Computed values

[PBEsol] ordered GaP0.25As0.75 (space group P-4m2, No. 115): G_VRH = 45.54 GPa, polycrystalline Young's modulus (Hill) = 113.2 GPa, c11 = 142.7 GPa, c12 = 25.72 GPa, c13 = 51.90 GPa
[r²SCAN+rVV10+SOC] La2Ni2Sn (space group Immm, No. 71), in the La2Pd2Sn lattice: near-Fermi-level density of states (DOS, window half-width ≈ 0.2 eV) = 0.482 states/eV per atom
[RS-DDH] AlBAs2 (space group P-4m2, No. 115), under biaxial strain of -1.5% in the (001) plane: theoretical Eg^dir = 1.204 eV
[r²SCAN+D3(BJ)] K2HfTeO6 (space group Fm-3m, No. 225): static dielectric constant ε0 = 15
[MACE-MPA-0 (machine-learned potential)] Mg4InGaNb2N8 (space group Pm): G_VRH = 51.16 GPa, polycrystalline Young's modulus (Hill) = 134.4 GPa, ν_VRH = 0.313, vL (polycrystal) = 6.545 km s⁻¹, vt (polycrystal) = 3.413 km s⁻¹, elastic-constant Debye temperature TD = 475.2 K
[PBEsol] TaHfCN (space group R3m, No. 160): ρ0λ within the basal plane = 7.633 10⁻¹⁶ Ω m², bulk resistivity × MFP, c direction = 12.95 10⁻¹⁶ Ω m²
[HSEsol] ordered In0.5Ga0.5Te (space group P4/mmm, No. 123): theoretical VBM–CBM gap = 0.0 eV
[r²SCAN] low cristobalite (silica) (remark: without LO-TO splitting): ω_max(Γ) = 1199 cm^-1; vs experimental value: highest zone-centre phonon = 1196 cm⁻¹ (powder, infrared spectroscopy)
[r²SCAN0] Mg3VO4 (space group P2/c, No. 13), under biaxial strain of -3.6% in the (100) plane: net spin moment = 0.0 μB per atom
[GW (G0W0@PBEsol)] 6H-lead iodide: theoretical VBM–CBM gap = 3.1 eV; vs experimental value: PbI2 (P-3m1): band gap = 2.32 eV (298 K, direct)
[PBEsol] In5N4P (space group R3m, No. 160), uniaxially strained by -2.25% along [0001]: lowest q = 0 optical phonon frequency ν_opt (minus sign if imaginary) = 34.92 cm^-1
[r²SCAN] ordered Cd0.25Zn0.5Hg0.25S0.25Te0.75 (space group Amm2, No. 38): mh* (harmonic average over directions) = 0.172 m0, max. Γ phonon freq. (computed cell) = 250.4 cm^-1, ΔH_mix relative to CdHg3STe3 (Amm2) and CdZn3STe3 (Amm2) = 12.39 meV per atom
[PBEsol] ordered MgS0.5Se0.25Te0.25 (space group Amm2, No. 38): bulk modulus K = 48 GPa
[SevenNet-l3i5 (machine-learned potential)] CaSc2Te3 (space group P-3m1, No. 164): c44 = 32.84 GPa, ν_VRH = 0.303, vL (polycrystal) = 4.030 km s⁻¹, vt (polycrystal) = 2.144 km s⁻¹, elastic-constant Debye temperature TD = 235.6 K
[PBEsol] LaScCo4Ni2C2 (space group I4/mmm): formation enthalpy = -0.2 eV per atom
[r²SCAN] Cs2PbF6 (space group P-3m1, No. 164), at p = 4.5 GPa: static dielectric constant ε0 = 6
[WC] Mg3SeS2 (space group Cmcm, No. 63): mean atomic volume = 19 A^3/atom
[r²SCAN-L] TaNbN (space group P4/nmm): formation enthalpy = -0.8 eV per atom
[PBEsol] AgInSe (space group Cmcm, No. 63): formation enthalpy = 0.0 eV per atom
[HSE06] ordered Ba0.5Sr0.5GaAl (space group P4mm, No. 99): formation enthalpy = -0.4 eV per atom
[PBEsol] AlN (aluminum nitride) (space group R3m, No. 160), at p = 5 GPa: lowest q = 0 optical phonon frequency ν_opt (minus sign if imaginary) = 136.2 cm^-1, κl,avg (300 K) = 234.6 W/m·K, basal-plane (⊥ c) lattice thermal conductivity at T = 300 K = 258.4 W/m·K, isotropic average of the lattice thermal conductivity tensor at 300 K in the absence of isotopic disorder = 234.9 W/m·K; vs experimental value: AlN (P63mc) at ambient pressure: thermal conductivity = 180 W/(m K) (substrate ceramic); AlN (wurtzite, P63mc) at ambient pressure: thermal conductivity = 2.5 W/(cm K) (single crystal, 300 K)
[r²SCAN+D3(BJ)-ATM] CuGaC4N4 (space group P-43m, No. 215): static dielectric constant ε0 = 3
[v2-sregTM] Zr2Al (space group I4/mcm, No. 140): near-Fermi-level density of states (DOS, window half-width ≈ 0.2 eV) = 1.143 states/eV per atom
[HSE06] A15 Cr3Ge: formation enthalpy = 0.7 eV per atom
[PBEsol] KAuI2 (space group C2/m): static dielectric constant ε0 = 4
[AM05] SnCoGe (space group F-43m): bulk modulus K = 122 GPa
[r²SCAN] ordered In0.5Ga0.5P0.5Sb0.5 (space group Cm, No. 8): formation enthalpy = -0.3 eV per atom
[r²SCAN] LaAs2O4Br (space group P4/mmm, No. 123): formation enthalpy = -1.7 eV per atom
[r²SCAN] BaSbAsO6 (space group P312, No. 149), at p = 4 GPa: mean atomic volume = 14 A^3/atom
[r²SCAN] PbCd2SeTe2 (space group Cm, No. 8): mean atomic volume = 36 A^3/atom
[r²SCAN] Pb3Hg2Se3Te2 (space group Cm, No. 8): mean atomic volume = 31 A^3/atom
[r²SCAN] HfRuRhGa (space group F-43m, No. 216), under biaxial strain of +1.5% in the (001) plane: volumetric mass density = 12.18 g/cm³, mean nearest-neighbor separation = 2.716 Å, smallest first-neighbour distance of rhodium = 2.716 Å, maximum first-shell Rh–neighbour separation r_max = 2.716 Å, strain perpendicular to the (001) plane = -1.136 %